Computed values

HSE06@PBE run on Ge2N2O (Cc), (010) face, film 8.1 angstroms in thickness finished: theoretical direct gap E_g,dir = 3.163 eV
HSE06@PBE run on AgTlTe (Pnma), (010) surface, 4.9 Å film (remark: doubtful: the cells may differ in a second way, such as a distortion that only some of them made, so their differences needn't come from the stated change) finished: theoretical direct gap E_g,dir = 1.103 eV
DFT (r2SCAN) run on 15R-ZnS (R3m) finished: theoretical direct gap E_g,dir = 2.819 eV; vs expt.: ZnS (β, F-43m): band gap 3.54 eV (300 K)
LAK run on AlAs finished: theoretical direct gap E_g,dir = 2.869 eV; vs expt.: smallest direct gap 3.1 eV (zincblende, low temperature)
PBE0@PBE run on monoclinic GaAlO3, (100) face, film 5.9 angstroms in thickness finished: theoretical direct gap E_g,dir = 5.458 eV; vs expt.: GaAlO3 (alloy, R-3c): band gap 6.45 eV (film, XPS energy-loss onset)
HSEsol run on LaSbOSe2 (P4/nmm) (remark: doubtful: the step to a band edge, which was taken from another method's bands, may not hold here) finished: theoretical direct gap E_g,dir = 0.228 eV; vs expt.: band gap 1.0 eV (powder, diffuse reflectance)
HSE06@PBE run on Si, (001) face, 9.5 Å layer with hydrogen surface passivation finished: theoretical direct gap E_g,dir = 1.958 eV; vs expt.: bulk Si (diamond, Fd-3m): smallest direct gap 3.4 eV (approximate)
DFT (r2SCAN) run on InGaSeTe (P3m1) finished: theoretical direct gap E_g,dir = 0.401 eV
BLYP+D3 run on CsSbO2 (C2/c) (remark: doubtful: it relaxed to a cell whose proportions differ from the given one's by over 8%) finished: theoretical direct gap E_g,dir = 2.363 eV
HSEsol run on In3GaN4 (Cm) finished: theoretical direct gap E_g,dir = 1.005 eV
DFT-PBE run on Mg2HgZnO4 (Amm2) finished: theoretical direct gap E_g,dir = 0.691 eV
HSE03 run on Mg4SiGe (P4/mmm), (101) face, film 3.6 angstroms in thickness finished: theoretical direct gap E_g,dir = 1.116 eV
PBE0 run on In2SeS (P-3m1) finished: theoretical direct gap E_g,dir = 2.003 eV
PBE0+D3(BJ)-ATM run on Zn2SeS (P3m1), (11-20) face, film 9.7 angstroms in thickness finished: theoretical direct gap E_g,dir = 3.961 eV
HSE06@PBE run on InGaAlP3 (Imm2), (010) face, film 6.0 angstroms in thickness finished: theoretical direct gap E_g,dir = 1.509 eV
DFT-PBE run on HfO2 (P42/nmc), (100) surface, 16.0 Å film finished: theoretical direct gap E_g,dir = 3.739 eV; vs expt.: bulk HfO2 (monoclinic, P21/c): smallest direct gap 5.61 eV (powder, 300 K, diffuse reflectance)